Benchmark for KAu3Sn3 (Pmmn)

### Volume
| source | value | notes |
|---|---|---|
| DFT (LDA) | 23.28 Å³/atom | calculated |
| PET-OMAD-S (machine-learned potential) | 23.63 Å³/atom | calculated |
| DFT-PBEsol | 23.76 Å³/atom | calculated |
| r²SCAN+SOC | 24.1 Å³/atom | calculated |
| DFT-PBE | 25.31 Å³/atom | calculated |
| DFT-r2SCAN | 24.33 Å³/atom | calculated |
| PET-OMat-S (machine-learned potential) | 25.28 Å³/atom | calculated |
| measured | 23.64 Å³/atom | 293 K, diffraction |